{"compound": "RbSiTe2", "space_group": "I4/mcm", "method": "PET-OMat-S (machine-learned potential)", "mean atomic volume [Å3/atom]": 35.4}
{"compound": "Cd2Ge2PAs3", "space_group": "C2", "method": "r2SCAN+D3(BJ)", "remark": "doubtful: it includes the strain energy of another functional's geometry", "E_form [eV/atom]": -0.13}
{"compound": "VZrN2", "space_group": "P3m1", "system": "+1% biaxial strain in the (0001) plane", "method": "PBEsol", "density of states within about 0.4 eV of the Fermi energy [states/eV per atom]": 0.647, "elastic strain energy [meV/atom]": 2.706, "direction-averaged in-plane stress σ_ip (positive for tension) [GPa]": 2.740}
{"compound": "Co3MnLa2P4", "space_group": "P-4m2", "method": "PBEsol", "density of states within about 0.2 eV of the Fermi energy [states/eV per atom]": 0.564, "G_H [GPa]": 93.51, "Young's modulus (Voigt–Reuss–Hill average) [GPa]": 234.5, "elastic modulus C11 [GPa]": 293.9, "elastic modulus C12 [GPa]": 98.65, "elastic modulus C13 [GPa]": 106.4}
{"compound": "Zn6HgCd3S10", "space_group": "Pm", "method": "r2SCAN", "E_form [eV/atom]": -0.81}
{"compound": "stillwellite-type calcium borophosphate", "method": "TASK", "remark": "doubtful", "conduction-band effective mass [m₀]": 0.84}
{"compound": "WScO4", "space_group": "Cmmm", "method": "PBEsol", "minimum optical phonon frequency ω_min at the Γ point (imaginary modes negative) [cm^-1]": 115.0}
{"compound": "C7H4BrNS", "space_group": "P2_1", "system": "at 3 GPa", "method": "HSE06+D3", "computed minimum direct band gap [eV]": 3.096, "hole conductivity effective mass (directional harmonic mean) [m₀]": 2.151}
{"compound": "Ti2PbN", "space_group": "R-3m", "method": "LDA", "density of states within about 0.2 eV of the Fermi energy [states/eV per atom]": 0.585, "average electron speed at the Fermi level [10⁵ m/s]": 4.393}
{"compound": "SnPt2U", "space_group": "P6_3/mmc", "system": "+2.4% biaxial strain in the (0001) plane", "method": "PET-OMat-S (machine-learned potential)", "remark": "doubtful: it relaxed to a cell whose proportions differ from the given one's by over 8%", "elastic strain energy [meV/atom]": 7.902, "direction-averaged in-plane stress σ_ip (positive for tension) [GPa]": 2.012}
{"compound": "PdFeSb", "space_group": "P4/nmm", "system": "spins 90° spiral", "method": "LDA", "largest atomic spin magnetic moment [Bohr magnetons]": 1.929, "energy referenced to the calculation started from parallel spins [meV per Fe atom]": 20.05}
{"compound": "Pb3SnIn2Fe6", "space_group": "Imm2", "system": "at 9 GPa", "method": "optB86b-vdW", "remark": "not the ground state", "net magnetization [Bohr magnetons per atom]": 0.89}
{"compound": "SnZrPb2O6", "space_group": "Pm", "system": "+1.5% biaxial strain in the (001) plane, other dimensions held", "method": "r2SCAN", "computed band gap [eV]": 2.87}
{"compound": "C6H12AgN2O8", "space_group": "P-1", "method": "r2SCAN+D3(BJ)-ATM", "density of states within about 0.4 eV of the Fermi energy [states/eV per atom]": 0.097}
{"compound": "InMnTiC", "space_group": "P6_3mc", "method": "r2SCAN", "S-wave velocity of the polycrystalline material [km/s]": 3.629, "Θ_D (elastic) [K]": 488.6}
{"compound": "NiCo8Ag2", "space_group": "C2/m", "system": "on the lattice of Rh2Co8Ni", "method": "HSE06", "density of states within about 0.4 eV of the Fermi energy [states/eV per atom]": 0.326, "electron spin polarization in an energy window around E_F [%]": -38.36, "largest atomic spin magnetic moment [Bohr magnetons]": 2.129}
{"compound": "AgCuC8N6", "space_group": "Cm", "method": "HSE06+D3(BJ)", "computed minimum direct band gap [eV]": 4.241}
{"compound": "IrSn2", "space_group": "Fm-3m", "method": "PBEsol", "density of states within about 0.2 eV of the Fermi energy [states/eV per atom]": 0.448, "average electron speed at the Fermi level [10⁵ m/s]": 7.419}
{"compound": "PbCoCu2Se4", "space_group": "I-42m", "method": "PET-OMat-S (machine-learned potential)", "remark": "without LO-TO splitting", "maximum zone-center phonon frequency (no LO-TO splitting) [cm^-1]": 246}
{"compound": "Ti2SiAsTe2", "space_group": "P-4m2", "method": "BEEF-vdW", "density of states within about 0.2 eV of the Fermi energy [states/eV per atom]": 0.364, "G_H [GPa]": 27.52, "Young's modulus (Voigt–Reuss–Hill average) [GPa]": 67.43, "elastic modulus C11 [GPa]": 148.6, "elastic modulus C12 [GPa]": 42.28, "elastic modulus C13 [GPa]": 14.16}
{"compound": "C9H8ClNO3", "space_group": "P-1", "method": "PET-MAD-S 1.6+D3(BJ) (machine-learned potential)", "mean atomic volume [Å3/atom]": 10.6, "experimental value": "volume = 10.76 Å³/atom (120 K, diffraction)"}
{"compound": "Sr4Te3", "space_group": "R-3m", "system": "-0.8% uniaxial strain along [1-100]", "method": "r2SCAN", "computed band gap [eV]": 0.00}
{"compound": "VMgF6", "space_group": "Cm", "method": "MACE-MPA-0 (machine-learned potential)", "highest phonon frequency at q = 0 for the cell used in the calculation [cm^-1]": 673.6, "relative energy taking the C2/m atomic ordering with 100% unlike-species pairs as zero [meV/atom]": 77.04}
{"compound": "Cu14MoV", "space_group": "Imm2", "method": "PET-OMat-S (machine-learned potential)", "E_form [eV/atom]": 0.17}
{"compound": "MnRbCsF5", "space_group": "Pmmm", "method": "vdW-DF2", "remark": "doubtful", "conduction-band effective mass [m₀]": 5.49}
{"compound": "W3Se4", "space_group": "P6_3/m", "method": "PET-OMat-S (machine-learned potential)", "mean atomic volume [Å3/atom]": 21.0}
{"compound": "CoMn2TaO6", "space_group": "P1", "method": "SevenNet-0 (machine-learned potential)", "minimum optical phonon frequency ω_min at the Γ point (imaginary modes negative) [cm^-1]": 99.85}
{"compound": "Al12NbTa3", "space_group": "Im-3m", "method": "OFR2", "remark": "doubtful: it includes the strain energy of another functional's geometry", "E_form [eV/atom]": -0.20}
{"compound": "Ba2GeS3", "space_group": "C2/c", "system": "on the lattice of Sr2GeS3", "method": "BLYP", "computed band gap [eV]": 2.24}
{"compound": "HgIrLi2", "space_group": "I4/mmm", "method": "RPA@r2SCAN", "E_form [eV/atom]": -0.09}
{"compound": "Ga5Mn2", "space_group": "P4/mbm", "method": "PBEsol", "net magnetization [Bohr magnetons per atom]": 0.57, "experimental value": "saturation moment per atom = 0.3871 μB (magnetisation measurement)"}
{"compound": "C2H8FN4O4P", "space_group": "Cc", "system": "-2.4% uniaxial strain along [001]", "method": "HSE06+D3", "lattice constant a [Å]": 6.582, "cell length b [Å]": 7.021, "lattice parameter c [Å]": 15.92, "mass density [g/cc]": 1.841, "nearest-neighbor distance averaged over all atoms [Å]": 1.151, "smallest first-neighbour distance of phosphorus [Å]": 1.482, "experimental value": "C2H8FN4O4P (Cc): a = 6.657, b = 6.995, c = 16.288 Å (single crystal, 119.8 K, single-crystal X-ray diffraction, on the paper's own axes)"}